| Compound | Space group | System | Method | Remark | Result | experiment |
|---|---|---|---|---|---|---|
| ZrNbNi12Sb2 | I4/mmm | - | DFT (PBEsol) | - | D(E) averaged from about 0.4 eV below to about 0.4 eV above E_F 0.575 states/eV per atom; shear modulus (VRH average) 83.46 GPa; isotropic Young's modulus in the Voigt–Reuss–Hill (VRH) scheme 219.7 GPa; elastic constant C11 276.1 GPa; elastic constant C12 160.9 GPa; elastic constant C13 157.0 GPa | - |
| Mg3Hg2S3Te2 | I-4m2 | - | r2SCAN meta-GGA | doubtful | hole effective mass (harmonic mean over directions) 0.366 m_e | - |
| monoclinic C3H3ClN2O3 | P21/m | - | r2SCAN+D3(BJ) | - | average volume per atom 11 Å³ per atom | - |
| ScAuS2 | R-3m | - | DFT (PBEsol) | - | lowest zone-center optical phonon frequency (negative if imaginary) -46.21 cm⁻¹ | - |
| tetragonal YbScRh2Te2 (ytterbium scandium rhodium telluride) | P-4m2 | -0.5% biaxial strain in the (001) plane | HSE06 hybrid DFT | 4f levels left out | calculated VBM–CBM gap 0.0 eV | - |
| orthorhombic intermetallic Y4PtAl3 | Pmm2 | -1.5% biaxial strain in the (010) plane | TPSS | - | D(E) averaged from about 0.2 eV below to about 0.2 eV above E_F 0.830 states/eV per atom | - |
| tetragonal intermetallic Mg3Au4Al | I4/mmm | - | HSE06 hybrid DFT | - | D(E) averaged from about 0.2 eV below to about 0.2 eV above E_F 0.211 states/eV per atom | - |
| rhombohedral MgCd6S7 (magnesium cadmium sulfide) | R3m | - | HSE06 hybrid DFT | - | calculated minimum direct band gap 2.348 eV | - |
| Cu2BiSbS2Cl4 | Amm2 | - | DFT (PBEsol) | - | onset of the high-absorption region (α ≥ 10/μm) 1.525 eV; reflectance at 589 nm 32.64 %; refractive index at 589 nm 3.390; extinction coefficient at 589 nm 0.927; refractive index at 193 nm 1.491; extinction coefficient at 193 nm 1.778 | - |
| tetragonal intermetallic Rh3Ni3Ru2Al8 | P4/mmm | P4/mmm order with 50% unlike pairs | DFT-LDA | - | D(E) averaged from about 0.4 eV below to about 0.4 eV above E_F 0.349 states/eV per atom | - |
| tetragonal intermetallic FeZr2Ga2 | P4/mbm | - | r2SCAN meta-GGA | - | D(E) averaged from about 0.2 eV below to about 0.2 eV above E_F 0.623 states/eV per atom; spin polarization near E_F -14.03 %; largest atomic spin magnetic moment 2.733 μ_B | - |
| wurtzite ZnS | P63mc | started as wurtzite | r2SCAN meta-GGA | - | average volume per atom 20 Å³ per atom | volume 19.81 Å³/atom (diffraction) |
| tetragonal Zr2RuGe2 (zirconium ruthenium germanide) | P4/mbm | +0.5% uniaxial strain along [110] | HSE06 hybrid DFT | - | calculated VBM–CBM gap 0.0 eV | - |
| orthorhombic intermetallic Pt2CuZn | Pmmm | - | r2SCAN meta-GGA | - | average volume per atom 14 Å³ per atom | - |
| tetragonal CuAgB2Se4 | I-4 | +1.5% biaxial strain in the (001) plane | ωB97X | - | calculated VBM–CBM gap 7.0 eV | - |
| rhombohedral Fe4Ga3Ge (iron gallium germanide) | R3 | - | DFT (PBEsol) | - | formation energy from the elements -0.2 eV per atom | - |
| monoclinic NiN4H6O4 | C2/m | at 6 GPa | GAM | - | onset of the high-absorption region (α ≥ 10/μm) 2.232 eV; reflectance at 589 nm 20.98 %; refractive index at 589 nm 2.634; extinction coefficient at 589 nm 0.356; refractive index at 193 nm 1.225; extinction coefficient at 193 nm 0.042 | - |
| tetragonal In5N3As2 | I4/mmm | at 6 GPa | r2SCAN meta-GGA | - | average volume per atom 17 Å³ per atom | - |
| tetragonal MgZnSiAl2 | I4mm | +1% uniaxial strain along [110] | SevenNet-0 (machine-learned potential) | - | ΔE vs. the undeformed cell 0.312 meV per atom; longitudinal stress in uniaxial tension (+) or compression (−) 0.558 GPa | - |
| cubic NaBaHgSb (sodium barium mercury antimonide) | F-43m | - | DFT (PBEsol) | - | Poisson's ratio (Hill) 0.317; longitudinal sound speed in the polycrystalline material 2.660 km s⁻¹; transverse acoustic velocity v_T in polycrystalline form 1.378 km s⁻¹; elastic Debye temperature θ_D 146.2 K | - |
| hexagonal intermetallic NbCoSn | P-62m | - | r2SCAN meta-GGA | doubtful: it includes the strain energy of another functional's geometry | formation energy from the elements 0.0 eV per atom | - |
| Y2Li2In | P4/mbm | - | PET-OMat-S (machine-learned potential) | - | elastic constant C11 43.24 GPa; elastic constant C12 50.61 GPa; elastic constant C13 26.43 GPa; elastic constant C33 57.93 GPa; elastic constant C44 20.05 GPa | - |
| hexagonal YTlSeTe | P-6m2 | - | BEEF-vdW | - | average volume per atom 33 Å³ per atom | - |
| Sb4SSeTe4 | - | sheet, +1% uniaxial strain along a shortest lattice vector | HSE06@PBE | doubtful | CBM depth below vacuum 4.0 eV | - |